{"formula": "SnSr4Se5", "sg": "#166", "xc": "OFR2", "calculated smallest direct gap [eV]": 1.658}
{"formula": "Zn2CdMg5O8", "sg": "#123", "xc": "HSE", "calculated band gap [eV]": 2.44}
{"formula": "WVZr", "sg": "#74", "xc": "BEEF-vdW", "remark": "doubtful: it includes the strain energy of another functional's geometry", "energy of formation [eV per atom]": -0.07}
{"formula": "Nb4V2C3", "sg": "#164", "xc": "r²SCAN", "density [g/cm³]": 7.199, "mean distance to the nearest neighbour [Å]": 2.129, "lattice constant a [Å]": 3.063, "lattice constant c [Å]": 14.47, "mean distance from the V site to its 3 nearest neighbours [Å]": 2.062}
{"formula": "VNa2KO4", "sg": "#121", "case": "at 5 GPa", "xc": "PET-MAD-S 1.6 (machine-learned potential)", "lowest optical phonon at the zone centre (negative if imaginary) [cm⁻¹]": 148.4}
{"formula": "HgCdZnMgSe4", "sg": "#82", "xc": "PET-OMat-S (machine-learned potential)", "bulk modulus [GPa]": 46}
{"formula": "Au3Pd3Nb2Mg4", "sg": "#139", "xc": "DFT-LDA", "remark": "doubtful: it includes the strain energy of another functional's geometry", "energy of formation [eV per atom]": -0.50}
{"formula": "HfSn2S6", "sg": "R-3", "xc": "DD-r²SCANH", "calculated smallest direct gap [eV]": 2.207}
{"formula": "D03 GaFe3", "xc": "r²SCAN-L", "energy of formation [eV per atom]": -0.09}
{"formula": "In5GaAs3Bi3", "sg": "#156", "xc": "PET-MAD-S 1.6 (machine-learned potential)", "bulk modulus [GPa]": 44}
{"formula": "Fr2KLuI6", "sg": "Fm-3m", "xc": "GGA-PBEsol", "volume [Å³ per atom]": 47.9}
{"formula": "Cd2Cs2SSe2", "sg": "#12", "case": "(100) biaxial strain, ε = +1%", "xc": "evGW@r²SCAN", "calculated band gap [eV]": 3.02}
{"formula": "NbInO4", "sg": "#30", "case": "(001) biaxial strain, ε = +1.2%", "xc": "r²SCAN+D3(BJ)", "lowest optical phonon at the zone centre (negative if imaginary) [cm⁻¹]": 127.3, "mean electronic relative permittivity": 4.870, "long-wavelength refractive index (mean over directions)": 2.207}
{"formula": "In4P2AsSb", "sg": "P3m1", "case": "at 4 GPa", "xc": "HSE12s", "calculated band gap [eV]": 0.18}
{"formula": "ScAgGa2", "sg": "Fm-3m", "xc": "GGA-PBEsol", "shear modulus (Hill average) [GPa]": 21.95, "Young's modulus (Hill average) [GPa]": 60.83, "Poisson's ratio (Hill average)": 0.386, "longitudinal speed of sound in a polycrystal [km/s]": 4.076, "transverse speed of sound in a polycrystal [km/s]": 1.760, "elastic Debye temperature [K]": 229.7}
{"formula": "c-BAs", "case": "at 3 GPa", "xc": "AM05", "mean electronic relative permittivity": 9.722, "long-wavelength refractive index (mean over directions)": 3.118, "birefringence (extraordinary less ordinary index)": 0.000, "measured": "BAs (F-43m) at ambient pressure: refractive index 3.02 (single crystal, at 778 nm, Brewster angle)"}